Calculations on W3MoSe8 (Imm2) (-2.25% biaxial strain in the (010) plane, other dimensions held) with TPSS yield a hole conductivity effective mass (directional harmonic mean) of 0.979 mₑ.

With MS2, we obtain for orthorhombic TiCdO2Cl2 (Pmm2, #25) (remark: doubtful: it includes the strain energy of another functional's geometry) an enthalpy of formation of -1.92 eV per atom.

Calculations on rhombohedral caesium lead chloride (CsPbCl3) (R3m, #160) ((0001) in-plane biaxial strain of +1%, no out-of-plane cell relaxation) with PBEsol (remark: without LO-TO splitting) yield a top zone-centre optical mode of 125 cm⁻¹.

Calculations on KMgScN2 (P-4m2) (+0.8% uniaxial strain along [001]) with GW (G₀W₀@PBE) yield a calculated band gap Eg of 2.57 eV.

Calculations on tetragonal ScRuLa2O6 (P4/mmm, #123) with PBEsol yield a density of states within about 0.2 eV of the Fermi energy of 0.371 states/eV per atom and a spin polarisation near the Fermi level of -11.54 %.

With r2SCAN, we obtain for InBi (Fm-3m) a mean atomic volume of 30.7 Å3/atom. In experiments on InBi (P4/nmm), the volume is 29.88 Å³/atom (diffraction).

With LDA, we obtain for CoIr2NiSi4 (Pm) a calculated band gap Eg of 0.00 eV.

With r2SCAN+rVV10, we obtain for SiBr4 (P21/c) (-1.5% uniaxial strain along [001]) a CBM effective mass of 0.68 mₑ.

Calculations on Sb4S3Te3 (C2/m) (-2% biaxial strain in the (001) plane) with r2SCAN+D3(BJ) yield a longest center-to-vertex distance in the Te coordination polyhedron of 3.078 Å and a perpendicular strain ε⊥ along the (001) normal of 1.345 %.

Calculations on trigonal WTaS2Se2 (P3m1, #156) (ε_biax = -3% in the (0001) plane) with PBE+D3(BJ) yield a unit-cell parameter a of 3.191 Å, a unit-cell parameter c of 12.46 Å, a theoretical density of 8.867 g cm⁻³, an average nearest-neighbor distance of 2.461 Å, a shortest S nearest-neighbour distance of 2.406 Å and a longest center-to-vertex distance in the S coordination polyhedron of 2.432 Å.

Calculations on cubic anhydrous calcium sulfate (CaSO4) (F-43m, #216) with PBEsol yield a CBM effective mass of 0.71 mₑ.

Calculations on ScIn4Al3N8 (Pm) (on the lattice of ScGa4Al3N8) with HSEsol yield a calculated band gap Eg of 2.43 eV.

With PET-OMat-S (machine-learned potential), we obtain for cubic trinickel aluminide (Ni3Al) (Fm-3m, #225) a minimum optical phonon frequency ω_min at the Γ point (imaginary modes negative) of 185.8 cm⁻¹.

With PBEsol, we obtain for hexagonal Ge3Si3N8 (P-6, #174) ((0001) in-plane biaxial strain of -3%, no out-of-plane cell relaxation) an E_strained − E_unstrained of 34.03 meV per atom and an average of the two in-plane principal stresses (tension taken as positive) of -16.28 GPa.

With MACE-MPA-0 (machine-learned potential), we obtain for GeC (P3m1) (-4.5% biaxial strain in the (0001) plane, other dimensions held) (remark: without LO-TO splitting) a top zone-centre optical mode of 758 cm⁻¹.

With PBE, we obtain for LuNi3Al9 (R32) a largest on-site spin moment of 0.000 μB.

Calculations on hexagonal B2NP (P-6m2, #187) with rev-vdW-DF2 yield a mean atomic volume of 12.3 Å3/atom.

With PBEsol, we obtain for fluorite zirconium(IV) oxide (external pressure of 3 GPa) a hole conductivity effective mass (directional harmonic mean) of 0.701 mₑ.

With PBE, we obtain for PbSiGe2 (P3m1) (at 3 GPa) an electronic density of states at the Fermi level N(EF) of 0.213 states/eV per atom and a mean carrier speed at the Fermi energy of 4.419 10⁵ m/s.

With LDA, we obtain for monoclinic TaV2TiO8 (Pm, #6) a net spin moment of 0.25 μB per atom.

With PBEsol+D3(BJ)-ATM, we obtain for trigonal Ga3P2As (P3m1, #156) (remark: without LO-TO splitting) a top zone-centre optical mode of 376 cm⁻¹.

Calculations on rutile tantalum(IV) oxide (P42/mnm, #136) with PBE yield an enthalpy of formation of -2.59 eV per atom.

With PET-OMat-S (machine-learned potential), we obtain for orthorhombic TiMnSrSe4 (Imma, #74) a minimum optical phonon frequency ω_min at the Γ point (imaginary modes negative) of -81.84 cm⁻¹.

Calculations on hcp Ag (P63/mmc) (+0.75% biaxial strain in the (0001) plane) with PBE yield a mean atomic volume of 18.1 Å3/atom. Measurements on unstrained Ag (P63/mmc) find a volume of 17.81 Å³/atom (diffraction).